formula	space group	case	functional	remark	result	lab value
CsBaF3	Pnma	-	r²SCAN+rVV10	-	volume 24 Å³ per atom	-
sodium hafnium phosphide (NaHf4P5)	R-3m	(0001) facet	DFT (r2SCAN)	-	work function 1.6 eV	-
Hf-Pd-Pb compound HfPdPb	P4mm	-	r²SCAN+rVV10	-	energy of formation -0.4 eV per atom	-
NV (charge state −1, side Ge) in zinc-blende SiC with 2% Si-29 and 2.4% C-13 under an applied strain of (−2, −2, 0)%	-	-	r²SCAN hyperfine tensors in a cluster-correlation expansion	-	Ramsey time T2* 0.730 µs; Hahn-echo time T2 1.41 ms	-
strontium tin sulfide (SrSn3S4)	Cm	-	DFT (r2SCAN)	-	density 4.53 g/cm³; energy above competing phases 2 meV/atom; cohesive energy 3.91 eV/atom	-
lithium vanadium oxide (Li3VO4)	Pnma	-	DFT (r2SCAN)	-	volume 11 Å³ per atom	Li3VO4 (Pmn21): volume = 10.65 Å³/atom (diffraction)
Ba3MgS3Cl2	P63/mcm	(10-12) surface	r²SCAN+rVV10	perhaps lowered by a distortion	surface energy 0.4 J/m²	-
SnICl	P4/nmm	-	r²SCAN+rVV10	-	volume 29 Å³ per atom	-
cesium tin chloride (CsSnCl3)	R3m	-	r²SCAN+rVV10	-	net moment 0.0 μB per atom	-
SnSe (dopant: Na, doping density: 10^18.8/cm³, growth: 420 °C at anion share 1)	-	-	VASP (PBEsol with hybrid band edges)	-	log10 of the holes per cm³ 18.92; acceptor level 0.00163 eV; log10 of the compensating charge per cm³ 13.12; supersaturation -0.289 eV	-
Ca-Ni-Bi compound CaNiBi	P63/mmc	-	r²SCAN+rVV10	-	net moment 0.2 μB per atom	-
barium nickel sulfide (BaNiS2)	P4/nmm	(001) facet, spin-unpolarized	DFT-PBE	-	surface energy 0.2 J/m²	-
samarium rhodium silicide (Sm2RhSi2)	C2/m	-	DFT (r2SCAN)	-	energy of formation -1.0 eV per atom	-
rock salt ScP	Fm-3m	-	DFT (r2SCAN)	-	energy of formation -1.7 eV per atom	formation enthalpy = -343 kJ/mol (298 K, Knudsen effusion at 1767-2209 K)
BiPO4	I41/a	-	an optimally tuned hybrid with spin-orbit coupling	-	computed band gap 4.8 eV	BiPO4 (phase not stated): band gap = 4.2 eV (approximate value)
LuSeF(010)	Cmcm	-	r²SCAN+rVV10	-	ionization potential 5.4 eV	-
lanthanum gold carbide (LaAuC)	C2/m	-	r²SCAN+rVV10	-	energy of formation -0.5 eV per atom	-
Lu-Co-Ga compound LuCoGa5	P4/mmm	-	DFT (r2SCAN)	-	energy of formation -0.4 eV per atom	-
Si: silicon with 1 B and 1 F added, and 3 Si removed, in charge state −1, structure 54a8fd	-	-	our DFT code (PBEsol)	-	energy from the start -0.55 eV	-
spinel CdAl2S4	Fd-3m	H_i	the study of a defect (r²SCAN, against HSE06's band edges, with one trapped carrier's self-interaction removed)	-	defect's formation energy in mid-gap, under the growth that favours it 1.76 eV	-
Zr-Os compound ZrOs2	P63/mmc	(10-10) facet	DFT-PBE	-	work function 4.0 eV	-
Th-Au-Hg compound ThAu2Hg	Pmmn	(001) facet	RPBE	-	adsorption energy of C by RPBE 3.02 eV; adsorption energy of CO by RPBE -0.61 eV; adsorption energy of C less that of CO by RPBE 3.63 eV	-
β-Zn2P2O7	C2/m	-	r²SCAN+rVV10	-	net moment 0.0 μB per atom	-
MgCd3SSe3/GaIn3As4 heterostructure with a cation-first interface and +0% strain in GaIn3As4	-	-	HSE06 with PBE spin-orbit shift and PBE potential alignment	positive if it keeps its carrier in the second material	valence band offset 1.53 eV; conduction band offset 0.0643 eV	-